Calculated properties

HSE06 hybrid DFT run on Pb2CrS2Br2 (I4/mmm, tetragonal) finished: theoretical energy band gap = 1.4 eV
r2SCAN meta-GGA run on Nb2Sn4Sb (P4/mbm) finished: theoretical energy band gap = 0.0 eV
HSE06 hybrid DFT run on PbHfF6 (Cmme, orthorhombic) finished: theoretical energy band gap = 6.6 eV
G0W0 with spin-orbit coupling run on PbV2O6 (lead metavanadate) (P-3, trigonal) finished: theoretical energy band gap = 2.9 eV [lab value: PbV2O6 (Pnma): band gap 2.6 eV]
DFT (PBE) run on Na8OF3 (R-3m, rhombohedral) finished: theoretical energy band gap = 0.0 eV
r2SCAN+rVV10 run on Ge2SiH (P-3, trigonal) finished: theoretical energy band gap = 0.7 eV
HSE06 hybrid DFT run on TlTaBr5Cl3 (P1) finished: theoretical energy band gap = 2.6 eV
DFT (PBE) run on TeO2 (tellurium dioxide) (Pbcn, orthorhombic) finished: theoretical energy band gap = 2.3 eV [lab value: TeO2 (α, P41212): optical gap 3.75 eV]
r2SCAN meta-GGA run on Ca3Ag7Ga2 (R-3m, rhombohedral) finished: theoretical energy band gap = 0.0 eV
DD-r2SCANH with spin-orbit coupling run on chalcopyrite CuAlS2 (I-42d) finished: theoretical energy band gap = 3.5 eV [lab value: band gap 3.5 eV (optical absorption and thermoreflectance)]
r2SCAN+D4 run on BiPtBr (P4/nmm, tetragonal) finished: theoretical energy band gap = 0.0 eV
HSE06 hybrid DFT run on TlFeO2 (I-42d, tetragonal) finished: theoretical energy band gap = 3.2 eV